Compound	Space group	Case	Functional	Calculated smallest direct gap [eV]	measured
Sr2PdO3	Immm	(0 0 1) face, 6.4 Å film	HSE06@PBE	2.141	-
scheelite HfGeO4	-	(0 0 1) face, 5.2 Å film	PBEsol	3.687	-
Sc2Te3	R-3m	ultrathin sheet, 3 layers	PBE+D2	0.951	-
alpha-Ga2O3	-	(10-11) face, 4.2 Å film	HSE06@PBE	3.943	bulk Ga2O3 (corundum, R-3c): smallest direct gap 5.32 eV
WMoTe4	Pmma	-	HSE06@PBE	1.272	-
SnSSe	C2/m	ultrathin sheet, 2 layers	HSE06@PBE	1.719	-
hexagonal CdTe	-	(10-10) face, 8.1 Å film	PBE0@PBE	2.720	CdTe (P63mc): band gap 1.47 eV (film, UV-Vis absorption)
NaAuTe	P63/mmc	(11-20) surface, 9.4 Å film	PBE+D4	2.029	-
InGaSe2	Pm	ultrathin sheet, 1 layer	rVV10	1.747	-
Hf3ZrS4Se4	P3m1	ultrathin sheet, 1 layer	PBE+D3(BJ)	0.686	-
α-quartz SiO2	P3_221	(0001) face, 9.2 Å film	PBEsol	3.600	bulk SiO2 (P42/mnm): optical gap 8.75 eV (single crystal, 290 K, optical absorption threshold)
In2PAs	P3m1	(11-20) face, 4.2 Å film	HSE06@PBE	2.484	-
1T-PtS2	-	ultrathin sheet, 4 layers	HSE06@PBE	1.567	-
BiSbSeTe2	R3m	-	r2SCAN+D3(BJ)	0.347	-
Ga4AlP2As3	R3m	(11-20) face, 3.9 Å film	r²SCAN	2.238	-
Zn2AsBr	R3m	-	HSE06	0.291	-